{"formula": "wurtzite CdSe", "case": "+1.2% uniaxial strain parallel to [1-100]", "xc": "optB88-vdW", "volume [Å³/atom]": 30.1, "experimental value": "unstrained CdSe (P63mc): volume 28.05 Å³/atom (diffraction)"}
{"formula": "KBiCl6", "sg": "R-3m, No. 166", "xc": "WC", "volume [Å³/atom]": 32.7}
{"formula": "Pb3GeS4", "sg": "Pmn21, No. 31", "xc": "PET-MAD-S 1.6 (machine-learned potential)", "volume [Å³/atom]": 26.0}
{"formula": "BaSrAl4S4Se4", "sg": "C222", "xc": "GGA-PBEsol", "volume [Å³/atom]": 25.7}
{"formula": "NbP2", "sg": "C2/m", "case": "+2% biaxial strain in the (001) plane", "xc": "N12", "volume [Å³/atom]": 15.4}
{"formula": "Nb2MoSe4Te2", "sg": "P3m1, No. 156", "xc": "r2SCAN+rVV10", "volume [Å³/atom]": 24.3}
{"formula": "Tl2Cu2SnSe4", "sg": "C2/m, No. 12", "xc": "SevenNet-0 (machine-learned potential)", "volume [Å³/atom]": 24.8}
{"formula": "In4BNP4", "sg": "R3m, No. 160", "xc": "N12", "volume [Å³/atom]": 20.2}
{"formula": "NaCrSe2", "sg": "P-3m1, No. 164", "case": "P = 3 GPa", "xc": "r²SCAN", "volume [Å³/atom]": 19.8, "experimental value": "NaCrSe2 (R-3m) at ambient pressure: volume 20.50 Å³/atom (300 K, diffraction)"}
{"formula": "thortveitite-type Sc2Ge2O7", "sg": "C2/m, No. 12", "case": "P = 12 GPa", "xc": "GGA-PBEsol", "volume [Å³/atom]": 11.5}
{"formula": "CoNiSn", "sg": "F-43m", "xc": "GGA-PBEsol", "remark": "not the ground state", "volume [Å³/atom]": 15.3, "experimental value": "CoNiSn (P63/mmc): volume 12.76 Å³/atom (diffraction)"}
{"formula": "Ba4Al6O12Te", "sg": "I-43m, No. 217", "xc": "GGA-PBEsol", "volume [Å³/atom]": 19.4}
{"formula": "BaAg2SiS3Se", "sg": "Cmm2, No. 35", "xc": "MACE-MPA-0 (machine-learned potential)", "volume [Å³/atom]": 24.3}
{"formula": "Cr6CoRh", "sg": "P-4m2, No. 115", "xc": "MACE-MPA-0 (machine-learned potential)", "volume [Å³/atom]": 12.0}
{"formula": "cubic perovskite SrSnO3", "xc": "r2SCAN-L", "volume [Å³/atom]": 13.5, "experimental value": "SrSnO3 (Pnma): volume 13.13 Å³/atom (diffraction)"}
{"formula": "rock-salt SnSe", "sg": "Fm-3m", "xc": "HSE", "volume [Å³/atom]": 27.0, "experimental value": "volume 27.27 Å³/atom (diffraction)"}
{"formula": "27H-SiC", "sg": "P3m1, No. 156", "case": "-0.5% uniaxial strain parallel to [11-20]", "xc": "GGA-PBEsol", "volume [Å³/atom]": 10.3, "experimental value": "unstrained SiC (51-layer polytype, R3m): volume 10.34 Å³/atom (diffraction)"}
{"formula": "Co6PdCu", "sg": "Pmm2, No. 25", "xc": "EAM (force field)", "volume [Å³/atom]": 11.7}
{"formula": "PtAs", "sg": "P63/mmc, No. 194", "xc": "AM05", "volume [Å³/atom]": 17.5}
{"formula": "Ag8Al3Ga3", "sg": "Pm", "case": "Pm order with 67% unlike pairs", "xc": "r²SCAN", "volume [Å³/atom]": 16.8}
{"formula": "AgInCdSiSe4", "sg": "I-4, No. 82", "xc": "vdW-DF3-opt1", "volume [Å³/atom]": 28.3}
{"formula": "C14H24Pb2", "sg": "C2/m, No. 12", "xc": "HSE06+D3", "volume [Å³/atom]": 11.1}
{"formula": "LiNbRhGa", "sg": "F-43m, No. 216", "xc": "MACE-MPA-0 (machine-learned potential)", "volume [Å³/atom]": 14.4}
{"formula": "IrCo4Ni3", "sg": "P3m1, No. 156", "xc": "HSE", "volume [Å³/atom]": 12.2}